First-principles data

When orthorhombic manganese(II) niobate (Pbcn, #60) is calculated with PBEsol+U, of the electrons alone, at long wavelengths, the refractive index is 2.371 and the birefringence is 0.128.
When Na3HTe (Pm-3m) (temperature: 300) is calculated with Boltzmann equation in PET-MAD, on a structure that the potential relaxed and DFT didn't, the share of the lattice thermal conductivity that is tunnelling between modes at 300 K by the Boltzmann equation in a learned potential is 14.00 %, the share of the heat-carrying phonons' scattering that is by four-phonon collisions at 300 K by the Boltzmann equation in a learned potential is 17.0 %, the free path beyond which half of the heat is carried at 300 K by the Boltzmann equation in a learned potential is 4.3 nm, the lattice thermal conductivity along a at 300 K by the Boltzmann equation in a learned potential is 1.33 W/(m K), the lattice thermal conductivity along b at 300 K by the Boltzmann equation in a learned potential is 1.33 W/(m K) and the lattice thermal conductivity along c at 300 K by the Boltzmann equation in a learned potential is 1.33 W/(m K).
We ran DFT-HSE06 on orthorhombic Ra2SiO4 (Pnma, #62) (temperature: 300) and found that its lattice thermal conductivity in its best direction at 300 K by the Boltzmann equation in HSE06 is 0.98 W/(m K), its mean lattice thermal conductivity with one isotope of each element at 300 K by the Boltzmann equation in HSE06 is 0.86 W/(m K), its share of the heat-carrying phonons' scattering that is by four-phonon collisions at 300 K by the Boltzmann equation in HSE06 is 20.3 %, its free path beyond which half of the heat is carried at 300 K by the Boltzmann equation in HSE06 is 8.3 nm, its lattice thermal conductivity along a at 300 K by the Boltzmann equation in HSE06 is 0.98 W/(m K) and its lattice thermal conductivity along b at 300 K by the Boltzmann equation in HSE06 is 0.89 W/(m K).
When a (3 1 0) slab of orthorhombic Rb2HgGe (Cmcm, #63) is calculated with DFT-r2SCAN (remark: perhaps lowered by a distortion), the surface energy is 0.3 J/m².
We ran DFT-r2SCAN on cubic Nb3MoC4 (Pm-3m, #221) and found that its volume is 11 Å³ per atom.
We ran DFT-r2SCAN on monoclinic Cs2RbBaBiZrTe3 (P2_1/c, #14) and found that its magnetic moment is 0.0 μB per atom.
When TbCrO4 (I41/amd) is calculated with r2SCAN+rVV10, the formation energy is -2.9 eV per atom.
We ran DFT-HSE06 on tetragonal Pb2PoTe (P4/mmm, #123) and found that its calculated least direct gap is 0.65 eV.
When monoclinic Ca2YCu3O6 (C2/m, #12) is calculated with DFT-r2SCAN, the width of the clear window above the lowest plasmon is 0.19 eV, the width of the hyperbolic range of photon energy is 1.59 eV, the chroma C* is 14, the lightness L* is 42, the redness a* is 14 and the yellowness b* is -3.
When monoclinic Cu3TiTa3O11 (Cc, #9) is calculated with DFT-r2SCAN, the formation energy is -2.4 eV per atom.
When C15 CuBe2 is calculated with r2SCAN+rVV10, the bulk modulus is 148 GPa.
When ZrZnGa4Al10 (P4/mmm) is calculated with DFT-r2SCAN, the phonon-limited resistivity at 300 K is 10 μΩ cm.
We ran DFT-r2SCAN on tetragonal KOsAs (P4/nmm, #129) and found that its magnetic moment is 0.0 μB per atom.
When tetragonal Ca4AgO5 (I4/m, #87) is calculated with DFT-r2SCAN, the least plasma energy over polarisations is 0.90 eV, the ratio of the second-greatest to the greatest of the three principal plasma energies is 0.27, the share of sunlight that a flat surface absorbs is 75 %, the transmittance of daylight through a film 10 nm thick is 81 %, the plasmonic quality −ε1/ε2 at 633 nm is 0.00 and the reflectance at 633 nm is 13 %.
When orthorhombic Li2GeAs2 (Fdd2, #43) is calculated with r2SCAN+rVV10, the volume is 20 Å³ per atom.
We ran r2SCAN+rVV10 on BaPr3Cu4 (R-3m) and found that its formation energy is -0.1 eV per atom.
When a (8 0 -1) slab of monoclinic V3W6Mo2 (C2/m, #12) is calculated with DFT-r2SCAN, the surface energy is 3.3 J/m².
We ran DFT-r2SCAN on WC-type vanadium(III) nitride and found that its bulk modulus is 358 GPa. Experiment gives VN (Fm-3m) a bulk modulus of 267.7 GPa (film, from elastic constants measured by line-focus acoustic microscopy).
We ran r2SCAN with the coupling to phonons on orthorhombic V4C3 (Cmmm, #65) (spin-orbit: if heavy) and found that its Sommerfeld coefficient γ in r2SCAN, with any correction for spin-orbit coupling is 15.81 mJ/(mol K²).
When Cd2Te3I2Br2 (P21/m) is calculated with r2SCAN+D4, the volume is 34 Å³ per atom.
When hexagonal Sc2TaB6 (P6/mmm, #191) is calculated with DFT-r2SCAN, the bulk modulus is 237 GPa.
We ran r2SCANh on Cs2Au2CdP2 (C2/m) and found that its static dielectric constant is 8.
When Cs2SnTe3 (P21/c) (temperature: 300) is calculated with Boltzmann equation in r2SCAN+rVV10, the mean lattice thermal conductivity at 300 K by the Boltzmann equation in r2SCAN is 0.19 W/(m K), the lattice thermal conductivity in its worst direction at 300 K by the Boltzmann equation in r2SCAN is 0.17 W/(m K), the ratio of the best direction's lattice thermal conductivity to the worst's at 300 K by the Boltzmann equation in r2SCAN is 1.28, the mean width of the phonons, as a share of their frequency, in r2SCAN with dispersion forces at 300 K is 7.0 % and the share of the lattice thermal conductivity that is tunnelling between modes in r2SCAN with dispersion forces at 300 K is 61 %.
When BiIn4Te3 (Pm-3m) (spin-orbit: if heavy) is calculated with the Boltzmann equation for a metal (r2SCAN, scaled by Ziman's formula, with PBEsol's spin-orbit correction), the phonon-limited resistivity at 77 K by Ziman's formula is 5.30 μΩ cm.